Crystal & Space group & System & observed & Theory & Remark & V/N [Å3/atom] \\
\hline
B2 ruthenium aluminide & Pm-3m, no. 221 & (001) in-plane biaxial strain of -2.4% & unstrained RuAl (Pm-3m): volume = 13.39 Å³/atom (diffraction) & DFT-PBE & - & 13 \\
Ta2NbCrN4 & P3m1, no. 156 & (0001) in-plane biaxial strain of +3.6% & - & AM05 & doubtful & 12 \\
Na2Mn2PAs & P4mm, no. 99 & - & - & DFT-PBEsol & - & 18 \\
R8 Ge & R-3 & - & Ge (Fd-3m): volume = 22.63 Å³/atom (diffraction) & DFT-r2SCAN & - & 21 \\